Computed values

LaTaN2O (Pmc21), Si substituting for N (6-fold site), 1 in 16 by DFT (PBEsol) → cell spin magnetic moment 1 μB, largest on-site spin moment 0.230 μB
H₄MnPO₅F (P1̄), neutral vacant oxygen site (VO) (site 2 of 5), periodic cell with 24 atoms by HLE17 → cell spin magnetic moment 10 μB, largest on-site spin moment 4.671 μB
In3BAs2Sb2 (P1), Ge substituting for In (site 1 of 3), 1 in 12 by HSE06 hybrid DFT → computed HOMO-LUMO gap 0.000 eV
HoTiGe (P4/nmm) by DFT (PBEsol) → total magnetic moment per atom 1.20 μB per atom
TlGaF₆ (R3̄) by HSE06 hybrid DFT → computed maximum gap around the Fermi energy 4.993 eV, computed HOMO-LUMO gap 4.993 eV
TiVRuSn (F4̄3m), (110)-oriented surface, 4.4 Å thick film by PBEsol+SOC → total magnetic moment per atom 0.75 μB per atom
Cs₂ThH₂S₄ (P1̄), (110)-oriented surface, 9.8 Å thick film by DFT (PBEsol) → electron affinity χ 2.09 eV
Zr2Ta2MoC5 (C2/m), neutral C interstitial, 30-atom cell, from the pure elements by DFT (PBEsol) → defect formation enthalpy ΔH_f 3.21 eV
Sc₂FeRh₅B₂ (P4/mbm), zirconium substituting for scandium (ZrSc), 1 in every 8 substituted by PET-OMat-S (machine-learned potential) → substitutional energy 0.19 eV
Pd₄Au₃Al (I4/mmm), neutral vacant gold site (VAu) (next to 4 Au and 8 Pd), periodic cell with 32 atoms by DFT (PBEsol) → density of states within about 0.4 eV of the Fermi energy 0.464 states/eV per atom
ullmannite-type IrBiTe, (001)-oriented surface, 16.3 Å thick film by DFT (PBEsol) → computed lowest direct bandgap 0.357 eV
Ga₅AlAs₅Sb (Pm), neutral vacant gallium site (VGa) (site 4 of 5), periodic cell with 24 atoms by DFT (PBEsol) → computed HOMO-LUMO gap 0.000 eV
ordered Hg₀.₇₅Cd₀.₂₅Se₀.₂₅S₀.₂₅Te₀.₅ (Pm) by Stillinger-Weber (force field) → G_Hill 18.22 GPa, E_Hill 48.51 GPa, maximum phonon frequency at Γ (simulation cell) 338.9 1/cm, enthalpy of mixing ΔH_mix from the R3m end members Hg₃CdSe₂Te₂ and Hg₃CdS₂Te₂ 0.065 meV atom⁻¹, ν (Hill average) 0.331, longitudinal wave velocity of the polycrystalline aggregate 3.102 km s⁻¹
Cs₂Cd₂OSe₂ (C2/m), (010)-oriented surface, 10.8 Å thick film by DFT (PBEsol) → IP 4.52 eV
SrMg₃Cu (P2₁/m) by HISS → computed bandgap 0.00 eV
In3AlN3As (P3m1), Sn substituting for As, 1 in 4 by MS1 (remark: doubtful: it includes the strain energy of another functional's geometry) → substitutional energy 2.11 eV
ordered SnS₀.₅Se₁.₅ (P3m1), neutral vacant sulfur site (VS) (site 1 of 2), 36-site supercell, all Δμ = 0 relative to the elemental phases by r2SCAN+D3(BJ)-ATM → defect formation enthalpy ΔH_f 1.59 eV
MgHgZn₄Te₆ (P3m1), aluminum substituting for zinc (AlZn) (site 2 of 4), 6.25% Al doping by HSE06 hybrid DFT → computed maximum gap around the Fermi energy 1.172 eV, computed HOMO-LUMO gap 0.000 eV
Si₃Ge₂Sn (Pmm2), antimony substituting for tin (SbSn) (site 1 of 2), 1 in every 4 substituted by DFT-LDA → computed HOMO-LUMO gap 0.000 eV
TiV₄Pt₅ (P4/mmm) by DFT (PBEsol) → density of states within about 0.2 eV of the Fermi energy 0.748 states/eV per atom, G_Hill 145.5 GPa, E_Hill 367.9 GPa, elastic modulus C11 540.2 GPa, elastic modulus C12 95.01 GPa, elastic modulus C13 155.3 GPa
LuAgTe₂ (P4̄2₁m), (100)-oriented surface, 10.3 Å thick film by r2SCAN+SOC → electron affinity χ 4.50 eV
La₄PdAg₃ (Pmm2), neutral vacant lanthanum site (VLa) (next to 6 Ag and 1 Pd), periodic cell with 32 atoms by HSE06 hybrid DFT → density of states within about 0.4 eV of the Fermi energy 0.756 states/eV per atom
Zr₂TiAu (P4/mmm), (110)-oriented surface, 4.4 Å thick film by vdW-DF → density of states within about 0.2 eV of the Fermi energy 1.508 states/eV per atom
CuBS2 (I-42d), Pt substituting for B, 1 in 8 by HSE06 hybrid DFT → computed maximum gap around the Fermi energy 1.536 eV, computed HOMO-LUMO gap 0.553 eV, cell spin magnetic moment 1 μB, largest on-site spin moment 0.359 μB [experiment: undoped CuBS2 (I-42d): band gap 3.61 eV (powder, UV-Vis diffuse reflectance)]